DFT results

compound; space group; case; theory; remark; result; lab value
tetragonal LiSr2AuO4; P4/mmm, #123; (001)-plane biaxial strain: +2%; LDA; -; calculated smallest direct gap 1.267 eV; -
CuAu-ordered CuInS2; P-4m2; +0.5% uniaxial strain along [110]; r2SCAN0; -; "calculated smallest direct gap 2.106 eV; median optical excitation energy 7.080 eV"; unstrained CuInS2 (I-42d): band gap = 1.53 eV (bulk)
NaBaCdBi; F-43m; -; AM05; -; calculated smallest direct gap 0.443 eV; -
HfTi2SiO8; Pmmn; -; HSE06; -; "calculated smallest direct gap 3.331 eV; median optical excitation energy 8.429 eV"; -
zinc-blende gallium nitride; -; -2.4% axial strain along [110] at fixed cross-section; SCAN; -; calculated smallest direct gap 2.308 eV; unstrained GaN (zincblende, F-43m): band gap = 3.28 eV
triclinic C18H12Br4; P-1, #2; (001)-plane biaxial strain: -1.2%; GLLB-SC; -; calculated smallest direct gap 2.313 eV; -
orthorhombic ordered Rb0.25K0.75I; Cmmm, #65; -; HSE06; -; "calculated smallest direct gap 4.837 eV; polycrystalline shear modulus in the Voigt-Reuss-Hill approximation 5.71 GPa; Hill Young's modulus E_H 14.56 GPa; Hill-averaged Poisson ratio 0.276; v_L (polycrystal) 2.428 km s⁻¹; v_t (polycrystal) 1.351 km s⁻¹"; -
monoclinic PdGeSe4; P2/m, #10; -; HSE06+D3(BJ); doubtful; calculated smallest direct gap 0.672 eV; -
triclinic C4H5N3Se5; P-1, #2; -; r2SCAN0; -; calculated smallest direct gap 2.775 eV; -
monoclinic AgNCO; Pm, #6; -; evGW0@r2SCAN; -; "calculated smallest direct gap 3.458 eV; median optical excitation energy 7.273 eV"; -
orthorhombic Cs2AuBi; Cmcm, #63; (001)-plane biaxial strain: +1.5%; PBEsol; -; calculated smallest direct gap 0.892 eV; -
triclinic ordered SrPb2O2Br0.5Cl1.5; P1, #1; (001)-plane biaxial strain: -2%; GW (G0W0@r2SCAN); -; calculated smallest direct gap 3.459 eV; -
InAl3P3Sb; Pmm2; +1% uniaxial strain along [001]; r2SCAN; -; calculated smallest direct gap 1.249 eV; -
NbSbO5; P4/nmm; on the lattice of NbVO5; HSE06; -; calculated smallest direct gap 4.407 eV; -
rhombohedral Li5HF4; R-3m, #166; under biaxial strain of +4.5% in the (0001) plane, other dimensions fixed; SG4; -; calculated smallest direct gap 5.357 eV; -
rhombohedral ordered ZnSn0.5Si0.5O3; R3, #146; -; rSCAN; -; calculated smallest direct gap 2.918 eV; -
beta-silicon nitride; P6_3/m, #176; -; LDA; -; calculated smallest direct gap 4.315 eV; Si3N4 (cubic spinel, Fd-3m): band gap = 4.8 eV (powder, soft X-ray absorption and emission spectroscopy)
cubic BeHg3S4; P-43m, #215; (001)-plane biaxial strain: +2.4%; SCAN; -; calculated smallest direct gap 0.748 eV; -
vacancy-ordered double perovskite cesium chloroplatinate; -; +0.8% strain applied along the [110] axis; PBEsol; -; calculated smallest direct gap 1.957 eV; unstrained Cs2PtCl6 (Fm-3m): optical gap = 2.16 eV (powder)
litharge (lead(II) oxide); -; shear strain of +4.5% between the [100] and [001] directions; TASK; -; calculated smallest direct gap 3.582 eV; unstrained PbO (P4/nmm): smallest direct gap = 2.84 eV (300 K, optical absorption)
tetragonal CClN; I4mm, #107; -; rVV10; -; calculated smallest direct gap 5.182 eV; -
rhombohedral PdSnF6; R-3m, #166; in the PdPbF6 lattice; HSE06; -; calculated smallest direct gap 3.075 eV; -
rhombohedral LaInSeTe; R3m, #160; -; PBEsol; -; calculated smallest direct gap 1.367 eV; -
β-tellurium dioxide; -; (001)-plane biaxial strain: -1.5%; RS-DDH; -; calculated smallest direct gap 3.816 eV; unstrained TeO2 (Pbca): optical gap = 3.7 eV (optical absorption)
orthorhombic CIN; Pmmn, #59; -; r2SCANh; -; calculated smallest direct gap 5.287 eV; -
rhombohedral krypton; R-3m, #166; -; rev-vdW-DF2; -; calculated smallest direct gap 7.017 eV; Kr (solid, Fm-3m): band gap = 11.62 eV (4.2 K, exciton absorption series limit)
monoclinic C2H6Hg; P2_1/c, #14; shear strain of +2.25% between the [001] and [010] directions; HSE06+D3; -; "calculated smallest direct gap 5.343 eV; energy relative to the unstrained structure 0.082 meV/atom; tangential stress 0.120 GPa"; -
cubic Rb2AgLuF6; Fm-3m, #225; -; HSE06; -; "calculated smallest direct gap 5.008 eV; median optical excitation energy 16.43 eV"; -
tetragonal Pb2TiO3F2; P4/nmm, #129; -; vdW-DF-C09; -; calculated smallest direct gap 3.190 eV; -
monoclinic C10H10F6IN2P; C2/m, #12; (100)-plane biaxial strain: -0.5%; HSE06+D3(BJ); -; calculated smallest direct gap 4.697 eV; -
carbon dioxide-III; -; external pressure of 4 GPa; HISS; -; "calculated smallest direct gap 10.41 eV; hole conductivity effective mass (directional harmonic mean) 2.067 m0"; -
Zr4O4TeS3; I4mm; -; HSE06+D3(BJ); -; "calculated smallest direct gap 1.749 eV; median optical excitation energy 5.727 eV"; -